First-principles data

crystal & space group & case & functional & remark & result & measured \\
\hline
PtLiSi & F-43m & biaxially strained by +3% in the (001) plane & AM05 & - & calculated band gap 0.00 eV & - \\
MgZr$_{2}$O$_{5}$ & Cmcm & external pressure of 5 GPa & GGA-PBEsol & - & mean electron mass 1.46 m_e & - \\
ordered CdS$_{0.8}$Se$_{0.2}$ & C2/m & - & GGA-PBE & - & energy of formation -0.49 eV/atom & - \\
MoReS$_{2}$Te$_{2}$ & Imm2 & biaxially strained by -1.2% in the (001) plane & r²SCAN & - & volume 21.9 Å³/atom & - \\
B6P & R-3m & at 4.5 GPa & LDA & - & calculated band gap 2.43 eV & B6P (R-3m) at ambient pressure: band gap 3.35 eV \\
TaSi$_{2}$C$_{3}$ & P3m1 & - & MACE-MPA-0 (machine-learned potential) & without LO-TO splitting & top optical phonon 785 cm-1 & - \\
Sn$_{2}$Ge$_{2}$S$_{4}$TeSe$_{3}$ & - & 2D sheet, in-plane strain: +0.8%, biaxial & GGA-PBEsol & doubtful: the k-mesh, or the interpolation on it, may be too coarse & shortest distance from Ge to its first shell of neighbours 2.482 Å & - \\
ordered In$_{0.5}$Ga$_{1.5}$O$_{3}$ & Cm & external pressure of 12 GPa & HSE06@PBE & - & calculated smallest direct gap 3.870 eV & In0.5Ga1.5O3 (alloy, monoclinic beta-Ga2O3 type (dominant), C2/m): band gap 4.55 eV (film) \\
RuCoCuAl3 & Amm2 & +1.2% uniaxial strain along [100] & GGA-PBE & - & volume 13.0 Å³/atom & - \\
Tm2Co2Sn & Pbam & - & GGA-PBE & - & lattice constant a 6.958 Å; lattice constant b 7.037 Å; lattice constant c 3.919 Å & - \\
HfSSe & P3m1 & +0.5% biaxial strain in the (0001) plane & GW (G0W0@PBE) & - & calculated band gap 1.38 eV & - \\
ordered In$_{0.5}$Al$_{1.5}$O$_{3}$ & Cm & - & GGA-PBE & - & calculated band gap 3.18 eV & - \\
CsNS & Amm2 & - & r²SCAN & - & density 3.801 g/cm³; mean distance to the nearest neighbour 2.085 Å; lattice constant a 3.709 Å; lattice constant b 5.887 Å; lattice constant c 7.162 Å; mean distance from the S site to its first shell of neighbours 1.552 Å & - \\
ordered Sn$_{0.75}$Ge$_{0.25}$O$_{2}$ & Cm & - & optB88-vdW & - & calculated band gap 0.53 eV & - \\
ordered In$_{0.5}$Ga$_{0.5}$N & P3m1 & - & HSE06@PBE & - & calculated smallest direct gap 1.358 eV & In0.5Ga0.5N (alloy, wurtzite, P63mc): band gap 1.75 eV (film, 295 K, optical absorption) \\
TiSSe & - & 2D sheet & HSE06 & doubtful: this k-mesh is coarse for a metal & work function 5.29 eV & - \\
Co2Ni3CuAl6 & Cm & -4.5% uniaxial strain along [001], other dimensions held & EAM (force field) & - & energy relative to the unstrained cell 18.33 meV/atom; uniaxial stress, positive in tension -10.83 GPa & - \\
ordered MgSe$_{0.75}$Te$_{0.25}$ & P3m1 & - & LDA & - & volume 27.6 Å³/atom & - \\
MoTiSr$_{2}$O$_{6}$ & I4/m & +2% biaxial strain parallel to (110), zero out-of-plane strain & HSE06 & - & largest spin moment on one atom 0.919 μB & - \\
trigonal tellurium & - & - & PBE+D3(BJ) & doubtful: the gap is so narrow that the bands may be crossed or inverted & calculated band gap 0.02 eV & band gap 0.32 eV (300 K, direct) \\
Ti$_{2}$CuAl & Cmmm & +2.4% axial strain in the [100] direction & PET-OMat-S (machine-learned potential) & - & volume 15.3 Å³/atom & - \\
Cu3Au-type Pt$_{3}$Mn & - & FM & GGA-PBEsol & - & density of states within about 0.4 eV of the Fermi level 0.829 states/eV per atom; spin polarisation near the Fermi level 31.21 %; largest spin moment on one atom 3.804 μB & Pt3Mn (Pm-3m): ordered moment 3.6 μB (for Mn) \\
orthorhombic bismuth trisulfide & - & - & GGA-PBE & - & hole mass (harmonic mean over directions) 0.877 m_e & - \\
In$_{2}$NSb & R3m & +1.5% strain along the [11-20] axis, no transverse cell relaxation & r²SCAN & - & mean distance to the nearest neighbour 2.354 Å; shortest distance from Sb to its first shell of neighbours 2.766 Å; longest distance from Sb to its first shell of neighbours 2.940 Å & - \\